According to PBE0@PBE, HfZr3O8 [Pmm2] has a theoretical band gap of 6.9 eV. According to HSE06, Pb2ZrHfO6 [P4/mmm] has a theoretical band gap of 3.5 eV. According to WC, Fe3CoPt3Ni5 [Pmmm] has a theoretical band gap of 0.0 eV. According to GW (G0W0@PBE), AlNbO4 [P-4m2] has a theoretical band gap of 3.5 eV. At the GGA-PBE level, Cu2ClBr [P3m1] shows a theoretical band gap of 0.4 eV. According to LDA, Ni2PAs [Amm2] has a theoretical band gap of 0.0 eV. At the LDA level, antiperovskite Na3OCl (under biaxial strain of -1% in the (111) plane) shows a theoretical band gap of 2.3 eV. According to r2SCAN+rVV10, monoclinic HfO2 [P21/c] has a theoretical band gap of 4.5 eV. Experimentally, it has a band gap of 5.8 eV (monoclinic). According to r²SCAN, a sheet of TiGePTe2 (ε_biax = -2% in plane) has a theoretical band gap of 0.0 eV. At the optB86b-vdW level, Mo3VS5Se3 [P3m1] shows a theoretical band gap of 0.0 eV. According to SCAN, AuBi8Sb [C222] has a theoretical band gap of 0.0 eV. According to PBE+D3(BJ), β-GaSe has a theoretical band gap of 0.9 eV. As measured, it has a band gap of 2.0 eV. According to r2SCAN+D3(BJ), In8Te3Se3S2 [Pm] (under biaxial strain of +1% in the (001) plane) has a theoretical band gap of 0.5 eV. According to PBE+D3(BJ), a sheet of BiSbSeTe2 (uniaxial strain of +4.5% in the sheet plane, transverse to the shortest primitive vector) has a theoretical band gap of 0.4 eV. According to GGA-PBE, Fe3PtNi8 [C2/m] has a theoretical band gap of 0.0 eV. According to GGA-PBE, ZrTaC [R3m] has a theoretical band gap of 0.0 eV. According to LAK, K2ThF6 [P-62m] has a theoretical band gap of 7.0 eV. According to r²SCAN, RuCo3GeSi3 [R3] has a theoretical band gap of 0.0 eV. At the PBE0 level, a sheet of MgCdI4 shows a theoretical band gap of 4.1 eV. According to HSE06@PBE, Li8PbO6 [R-3] (applied [1-100]–[0001] shear of +6.75%) has a theoretical band gap of 4.0 eV. At the HSE06@PBE level, Sr2PbSnO6 [I4/m] (at 6 GPa) shows a theoretical band gap of 2.3 eV. According to GGA-PBE, CdSnO3 [R-3] (on the lattice of CoSnO3) has a theoretical band gap of 1.9 eV. As measured, unstrained CdSnO3 (ilmenite, R-3) has a band gap of 3.07 eV. At the LDA level, CdBe3F8 [C2/m] shows a theoretical band gap of 5.1 eV. According to GGA-PBEsol, Co5Pd [P-3m1] (-2.4% uniaxial deformation along [1-100], cell otherwise fixed) has a theoretical band gap of 0.0 eV.